[PBEsol] ordered Mg0.5Cd0.5Te [R3m, no. 160], at the lattice parameters of MgZnTe2 (remark: without LO-TO splitting): highest zone-center phonon = 288 cm-1
[LDA] ordered Zn0.5Hg0.5S0.5Te0.5 [Pmm2, no. 25], [100]–[001] shear strain: +4.5%: energy relative to the unstrained cell = 4.792 meV/atom, shear stress = 1.348 GPa
[PET-OMAD-S (machine-learned potential)] ordered Mg0.5Zn0.5O [Pmmn, no. 59]: volume = 9.5 Å³/atom
[WC] LaNbO4 [Cmmm, no. 65]: calculated smallest direct gap = 2.405 eV [expt.: LaNbO4 (C2/c): optical gap = 4.35 eV (from a fit that allows for excitons, at an unstated temperature, by diffuse reflectance, on a powder)]
[AM05] zinc-blende Sn0.5Ge0.5: volume = 28.9 Å³/atom
[SCC-DFTB (tight binding)] hexagonal diamond Si [P63/mmc], -0.5% biaxial strain in the (10-10) plane: hole mass (harmonic mean over directions) = 0.215 m_e, energy relative to the unstrained cell = 0.681 meV/atom, mean in-plane stress, positive in tension = -1.078 GPa [expt.: unstrained Si (Fd-3m): hole mass = 0.54 m_e]
[mBJ] AlTaO4 [Pbcn] (remark: doubtful): hole mass (harmonic mean over directions) = 1.814 m_e
[PBEsol] RbGe2AsBr2 [P-6m2]: lowest optical phonon at the zone centre (negative if imaginary) = 52.05 cm⁻¹
[optB88-vdW] MoReSe4, two-dimensional crystal, +2.25% uniaxial strain along the shortest lattice vector: density of states within about 0.2 eV of the Fermi level = 0.573 states/eV per atom
[PBE] CaLa4HgSe8 [I-4, no. 82]: density = 6.313 g/cm³, mean distance to the nearest neighbour = 2.955 Å, lattice constant a = 8.990 Å, lattice constant c = 9.294 Å, mean distance from the Hg site to its 4 nearest neighbours = 2.913 Å
[HSEsol] La2ScInO6 [P2_1/c, no. 14], under biaxial strain of -2.4% in the (001) plane: calculated band gap = 6.04 eV
[LDA] Si3CGe2 [P3m1, no. 156]: elastic constant C33 = 261.9 GPa, elastic constant C44 = 62.07 GPa
[r2SCAN+D3(BJ)] ZrBr4 [P2/c], -3% biaxial strain in the (001) plane: calculated smallest direct gap = 3.142 eV
[PET-OMat-S+D3(BJ) (machine-learned potential)] VBr2 [P-3m1, no. 164] (remark: not the ground state): volume = 24.7 Å³/atom
[PBEsol] CoPt2Ni2Si4 [P3m1, no. 156]: volume = 13.7 Å³/atom
[PBEsol] Ca2ZrTiO6 [R3m]: formation energy = -3.23 eV/atom